First-principles data

Within r2SCAN+D3(BJ), 1T-TiSe2 in P-3m1 (+2% biaxial strain in the (0001) plane, other dimensions held) (remark: without LO-TO splitting) is found to have a highest Γ-point phonon frequency of 292 cm^-1.

Within MACE-MPA-0 (machine-learned potential), tetragonal InLiCs2Cl6 in P4/mmm ((001)-plane biaxial strain: -0.8%) (remark: doubtful: it relaxed to a cell whose proportions differ from the given one's by over 8%) is found to have a strain energy E_s of 0.523 meV/atom and a ⟨σ_∥⟩ (tension positive) of -0.331 GPa.

Within DFT (r2SCAN), monoclinic VTaO5 in Pm (pressurized to 9 GPa) (remark: doubtful) is found to have a CBM effective mass of 1.54 m_e.

trigonal ZrMgCSe in P3m1 was studied in DFT (PBEsol), where its ΔH_f equals -0.16 eV per atom.

Within DFT (PBE), rock-salt GeSe is found to have a volume of 22.7 Å³ per atom. Experiment gives GeSe (Pnma) a volume of 22.57 Å³/atom (diffraction).

Within DFT (PBE), Ge3C in P-4m2 (+1% uniaxial strain along [100]) is found to have a mean density of states in a window of roughly ±0.2 eV centred on E_F of 0.116 states/eV per atom, a strain energy E_s of 0.522 meV/atom and a longitudinal stress in uniaxial tension (+) or compression (−) of 1.226 GPa.

Within DFT (r2SCAN), monoclinic AuK2F4 in C2/m (initial space group P2/c) is found to have a ΔH_f of -2.08 eV per atom.

Within DFT (PBE), orthorhombic WNbGe2Si2 in Amm2 (keeping the VWGe2Si2 lattice) is found to have a computed band gap of 0.00 eV.

Within MACE-MPA-0 (machine-learned potential), orthorhombic Ga3PNSb in Imm2 (remark: doubtful: it relaxed to a cell whose proportions differ from the given one's by over 8%) is found to have a volume of 19.7 Å³ per atom.

A sheet of ZrSSe was studied in DFT (r2SCAN), where its computed lowest direct band-gap energy E_dir equals 1.060 eV.

orthorhombic ReW in Cmmm ((100)-plane biaxial strain: -1%) was studied in DFT (PBEsol), where its first-shell W bond distance (max.) equals 2.702 angstrom and its (100) out-of-plane strain equals 1.149 %.

trigonal CSi2 in P3m1 was studied in revPBE (remark: doubtful: it includes the strain energy of another functional's geometry), where its ΔH_f equals 0.48 eV per atom.

Within PET-OMAD-S (machine-learned potential), orthorhombic AlPbLiP2 in Pmmm (remark: doubtful: it relaxed to a cell whose proportions differ from the given one's by over 8%) is found to have a frequency of the lowest Γ-point optical mode (negative values denote imaginary frequencies) of -54.59 cm^-1.

Within rev-vdW-DF2, trigonal Ti3SSe5 in P3m1 is found to have a mean density of states in a window of roughly ±0.2 eV centred on E_F of 0.296 states/eV per atom.

NbN in Fm-3m was studied in DFT (PBE), where its mean density of states in a window of roughly ±0.2 eV centred on E_F equals 0.457 states/eV per atom, its mean Fermi velocity ⟨v_F⟩ equals 8.638 10⁵ m/s, its G_VRH equals 123.7 GPa, its E_VRH equals 327.1 GPa, its single-crystal elastic constant C11 equals 638.7 GPa and its single-crystal elastic constant C12 equals 140.3 GPa. In the lab, NbN (Fm-3m) shows a shear modulus of 165 GPa (Voigt average of elastic constants measured by neutron scattering), a Young's modulus of 400 GPa (sound velocity), a C11 of 608 GPa (295 K, neutron scattering) and a C12 of 134 GPa (295 K, neutron scattering).

Within DFT-LDA, tetragonal CoCrAs in P4/nmm ((001)-plane biaxial strain: +1.5%) is found to have a (001) out-of-plane strain of -0.934 %.

Within DFT (PBE), tetragonal Be2LiSiGe in P4/nmm ((001)-plane biaxial strain: -1.5%) is found to have a (001) out-of-plane strain of 0.459 %.

tetragonal Fe2BaAs2 in I4/mmm (uniaxial strain ε = +1% along [110]) was studied in DFT (PBE) (remark: doubtful), where its cell length a equals 3.984 angstrom, its lattice constant c equals 12.51 angstrom, its calculated density equals 6.675 g/cc, its average nearest-neighbor distance ⟨d_NN⟩ equals 2.539 angstrom, its shortest bond length from As to its first coordination sphere equals 2.323 angstrom and its first-shell As bond distance (max.) equals 2.323 angstrom. As measured, unstrained Fe2BaAs2 (ThCr2Si2 type, I4/mmm) has a = 3.962, c = 13.017 Å (298 K).

monoclinic As2Te3 in C2/m (uniaxial strain ε = +0.8% along [100]) was studied in DFT-LDA, where its computed lowest direct band-gap energy E_dir equals 0.429 eV. As measured, unstrained As2Te3 (C2/m) has a band gap of 1.0 eV (298 K).

Within DFT (PBEsol), Zn5Se3Te2 in Imm2 (+2% uniaxial strain along [001]) is found to have a direction-averaged hole mass m_h (harmonic mean) of 0.362 m_e, a strain energy E_s of 1.275 meV/atom and a longitudinal stress in uniaxial tension (+) or compression (−) of 0.953 GPa.

orthorhombic ordered GeS0.2Se0.8 in Immm was studied in DFT (r2SCAN), where its cell length a equals 3.940 angstrom, its b equals 5.577 angstrom, its lattice constant c equals 19.69 angstrom, its calculated density equals 5.457 g/cc and its average nearest-neighbor distance ⟨d_NN⟩ equals 2.767 angstrom.

Within PBE+D3(BJ), 1T-SnS2 ([11-20], [0001] shear strain component = +1.5%) is found to have a frequency of the lowest Γ-point optical mode (negative values denote imaginary frequencies) of 199.7 cm^-1.

Within DFT (PBEsol), rhombohedral ordered Sc0.5Al0.5N in R-3m is found to have a computed band gap of 0.41 eV.

tetragonal NbAlO4 in P-4m2 was studied in GW (G0W0 from PBE), where its computed lowest direct band-gap energy E_dir equals 3.451 eV.

Within PET-MAD-S 1.6 (machine-learned potential), Pt3Cd3Ga2 in Pmm2 is found to have a volume of 17.6 Å³ per atom.

Within WC, rhombohedral HfFe2SrO6 in R32 (remark: not the ground state) is found to have a magnetic moment of 0.67 μ_B/atom.

trigonal Cd2SrAs2 in P-3m1 (keeping the BaCd2As2 lattice) was studied in DFT (PBEsol), where its average nearest-neighbor distance ⟨d_NN⟩ equals 2.848 angstrom and its average nearest-neighbor distance at the 6-coordinate Sr site equals 3.250 angstrom.

trigonal Sr2BaO3 in P-3m1 (uniaxial strain ε = -3% along [0001]) was studied in rigid-ion Morse (force field), where its frequency of the lowest Γ-point optical mode (negative values denote imaginary frequencies) equals 92.49 cm^-1.

Within DFT (PBEsol), Zn3S2Se in Imm2 is found to have a ΔH_f of -0.77 eV per atom.

Within PET-MAD-S 1.6 (machine-learned potential), monoclinic Pb3Sn2SeTe4 in Cm is found to have a frequency of the lowest Γ-point optical mode (negative values denote imaginary frequencies) of 15.89 cm^-1.

cubic InTi in Pm-3m (keeping the HfIn lattice) was studied in PET-OMat-S (machine-learned potential) (remark: without LO-TO splitting), where its highest Γ-point phonon frequency equals 157 cm^-1.

A sheet of Sc3InSeTe5 (keeping the BiSc3SeTe5 lattice) was studied in DFT-LDA (remark: doubtful), where its work function φ equals 5.38 eV.